compound; space group; case; measured; theory; remark; net magnetic moment μ [μB/atom]
PdNi3; Fmmm, No. 69; -; Ni0.75Pd0.25 (alloy, Fm-3m): saturation moment per atom = 0.59 μB; LDA; -; 0.55
CrN; I4/mmm; -; -; vdW-DF-cx; -; 0.00
CuPd3Mn2; P4/mmm, No. 123; -; -; BEEF-vdW; -; 0.00
RuSrTeO6; P312, No. 149; -; -; r2SCAN+SOC; -; 0.22
BaSrCoNiO6; F-43m; -; -; r²SCAN; -; 0.46
TiMnPt2; I4/mmm; -; -; LDA; -; 0.83
ZnCuTi; P4mm, No. 99; cell parameters taken from TiRhZn; -; r²SCAN; -; 0.29
Co2PtNi5; I4/mmm, No. 139; -; -; GGA-PBEsol; -; 0.89
GeMoO4; I41md, No. 109; -; -; HSE; -; 0.33
Mn3BeSe4; R3m, No. 160; -; -; SOGGA; not the ground state; 1.86
Cu3CrTeSe3; R3m, No. 160; -; -; HISS; -; 0.13
SnMnN2; I-42d, No. 122; cell parameters taken from ZnSnN2; -; r²SCAN; -; 1.25